r²SCAN run on hexagonal Zr₃IrPdIn₃ (P6̄) finished: computed bandgap = 0.00 eV
GGA-PBEsol run on HfTi3O8 (C2/m) finished: atomic volume = 10.8 Å³ per atom
HSE run on rhombohedral MgScAlHfO₆ (R3) finished: computed smallest valence-to-conduction band gap at the same k-point = 6.558 eV, orientationally averaged effective hole mass (harmonic average) = 1.476 m_0
GGA-PBEsol run on ZnHgSSe (P3m1), -1.5% biaxial strain in the (10-10) plane finished: lowest optical phonon frequency at Γ (imaginary shown as negative) = 32.38 cm^-1
optB88-vdW run on BiFeO3 (P4mm), +1.5% uniaxial strain along [100] finished: highest spin magnetic moment among all atomic sites = 3.679 μB [experimental value: unstrained BiFeO3 (rhombohedrally distorted perovskite, R3c): ordered moment = 4.11 μB (single crystal, for Fe)]
r²SCAN run on CrF3 (Pm-3m) finished: atomic volume = 8.7 Å³ per atom
WC run on Rh2Co3 (Fmmm), at 10 GPa finished: near-Fermi-level density of states (DOS, window half-width ≈ 0.2 eV) = 1.524 states/eV per atom, spin polarization around the Fermi energy = -49.05 %, highest spin magnetic moment among all atomic sites = 1.851 μB
MACE-MPA-0 (machine-learned potential) run on Pd6Mn5Fe (C2/m) (remark: not the ground state; without LO-TO splitting) finished: highest phonon wavenumber at q = 0 (without LO–TO splitting) = 214 cm^-1
MN15 run on triclinic C₁₂H₁₄Cl₄N₄O₂Pt (P1̄), at 1.5 GPa finished: computed smallest valence-to-conduction band gap at the same k-point = 4.774 eV
r2SCAN+rVV10 run on MoGe3S4Se4 (P3m1) finished: near-Fermi-level density of states (DOS, window half-width ≈ 0.4 eV) = 0.272 states/eV per atom
PET-MAD-S 1.6 (machine-learned potential) run on monoclinic B₂SbAs (Cm), Cm order with 50% unlike pairs finished: relative energy taking the Cm atomic ordering with 44% unlike-species pairs as zero = -4.626 meV per atom
MACE-MPA-0 (machine-learned potential) run on Hf3Nb4N7 (C2/m) finished: atomic volume = 11.4 Å³ per atom
OFR2 run on VFeRhPt (Pmmm), at 12 GPa (remark: doubtful) finished: computed bandgap = 0.00 eV
PBEsol+SOC run on trigonal CoIr₂In₃ (P3̄m1), on the lattice of CoNi2In3 finished: total magnetic moment per atom = 0.11 μ_B/atom
GGA-PBEsol run on SrMg2InGe (I4mm), at 1.5 GPa finished: atomic volume = 24.2 Å³ per atom
GGA-PBEsol run on trigonal TaTi₇N₄ (P3m1) finished: enthalpy of formation = -1.37 eV per atom
PET-OMat-S (machine-learned potential) run on orthorhombic Co₃PtPdNi₇ (Fmmm) finished: atomic volume = 11.7 Å³ per atom
r²SCAN run on tetragonal CaAu₂Sn₇ (I4/mmm), +2.25% uniaxial strain along [001] (remark: doubtful) finished: energy difference ΔE with respect to the unstrained lattice = 1.515 meV per atom
rMS-RPBEl run on V2Pt3Zn (P4/mmm), -1.6% biaxial strain in the (110) plane finished: near-Fermi-level density of states (DOS, window half-width ≈ 0.2 eV) = 0.567 states/eV per atom
r2SCAN+rVV10 run on NbRu5RhAl5 (I-4m2) finished: atomic volume = 13.6 Å³ per atom
MACE-MPA-0 (machine-learned potential) run on rhombohedral TmAgTe₂ (R3̄m) finished: atomic volume = 29.3 Å³ per atom
HSE06+D3(BJ) run on triclinic C₆F₈O₄ (P1̄), at 3 GPa finished: atomic volume = 10.6 Å³ per atom
DFT-LDA run on orthorhombic RuCu₂ (Cmcm) finished: computed bandgap = 0.00 eV
GGA-PBEsol run on monoclinic ZrTa₃C₄ (C2/m) finished: enthalpy of formation = -0.76 eV per atom